Simulation summary

Task: estimate the r2SCAN0 result for Sr4Bi2O (I4/mmm, tetragonal).
Answer: formation energy from the elements -1.8 eV/atom

Experimentally, BiMnO3 (monoclinic distorted perovskite, C2/c) has a band gap of 0.9 eV (powder, soft X-ray emission and absorption).
Task: estimate the PBEsol+DMFT at 600 K, paramagnetic result for GdFeO3-type BiMnO3 (double counting: following, bands: pbesol, kelvin: 600).
Answer: energy gap from paramagnetic DMFT 0.0 eV, largest long-time local moment (z component, paramagnetic DMFT) 3.89 Bohr magnetons and largest unscreened (instantaneous) local moment along one axis within DMFT 4.01 Bohr magnetons

Q: What does DFT-r2SCAN give for Th2SnC2 (C2/c, monoclinic)?
A: The formation energy from the elements is -0.5 eV/atom.

Task: estimate the DFT-r2SCAN result for Sr3ZnNb2O9 (P-3m1, trigonal).
Answer: formation energy from the elements -3.0 eV/atom

Task: estimate the DFT-r2SCAN result for AgMo6S8 (R-3, rhombohedral).
Answer: formation energy from the elements -0.8 eV/atom

Q: What does DFT-r2SCAN give for Co3GeSe5 (P2/m, monoclinic)?
A: The bulk modulus B0 is 113 GPa.

Task: estimate the DFT-r2SCAN result for LiSrCl3 (R3c, rhombohedral).
Answer: mass per unit volume 2.70 g/cc and cohesive energy Ec 3.95 eV/atom

Q: What does DFT-r2SCAN give for Mg2NbN3 (C2/c)?
A: The shear modulus is 76 GPa and the Young's modulus is 197 GPa.

Q: What does DFT-PBEsol give for a (1 1 0) slab of half-Heusler YNiBi (no spin)?
A: The surface energy per unit area is 1.3 J/m2.

In the lab, EuIr2Si2 (I4/mmm) shows a volume of 16.78 Å³/atom (diffraction).
Task: estimate the DFT-r2SCAN result for EuIr2Si2 (I4/mmm).
Answer: mean atomic volume 17 Å³/atom

Task: estimate the DFT-HSE06 result for ZrS2Br2 (C2/m).
Answer: calculated lowest direct bandgap 2.34 eV and calculated band gap in the presence of spin-orbit coupling 2.33 eV

Experimentally, SrMoO4 (I41/a) has a density of 4.662 g/cm³ (scheelite).
Task: estimate the r2SCAN+U result for scheelite-type SrMoO4 (I41/a, tetragonal).
Answer: mass per unit volume 4.69 g/cc and energy relative to competing phases -251 meV per atom